formula & symmetry & system & experiment & functional & remark & result \\
\hline
intermetallic CrAu₄ & I4/m & parallel (FM) spin order & CrAu4 (Au4X structure, I4/m): ordered moment 3.2 μB (for Cr, literature magnetic measurement) & DFT-LDA & - & density of states within about 0.4 eV of the Fermi level 0.652 states/eV per atom; spin polarisation near the Fermi level 51.77 %; largest spin moment on one atom 3.200 μB \\
sodium niobium telluride (NaNbTe₂) & P6̄m2 & - & - & MACE-MPA-0 (machine-learned potential) & - & volume 25.4 Å³/atom \\
intermetallic RhNiAgRu₃ & Amm2 & - & - & RPA@r²SCAN & - & formation energy 0.48 eV/atom \\
NbPtS₂TeSe & P1 & - & - & PET-OMAD-S (machine-learned potential) & doubtful: it includes the strain energy of another functional's geometry & energy relative to the P1 order with 80% unlike pairs 17.90 meV/atom \\
zirconium zinc carbide (Zr₅Zn₂C₃) & R3̄m & - & - & r2SCAN meta-GGA & - & density of states within about 0.2 eV of the Fermi level 0.517 states/eV per atom; shear modulus (Hill average) 65.76 GPa; Young's modulus (Hill average) 168.1 GPa; elastic constant C11 276.4 GPa; elastic constant C12 89.33 GPa; elastic constant C13 58.75 GPa \\
Li₄Pb₂S₅O & Cm & - & - & r2SCAN meta-GGA & - & formation energy -0.94 eV/atom \\
C6H4Br2O2S & Pc & -1% biaxial strain in the (001) plane & - & PET-MAD-S 1.6+D3(BJ) (machine-learned potential) & - & energy relative to the unstrained cell 0.172 meV/atom; mean in-plane stress, positive in tension -0.207 GPa \\
HgPtF6 & R-3 & - & - & GGA-PBEsol & - & volume 14.2 Å³/atom \\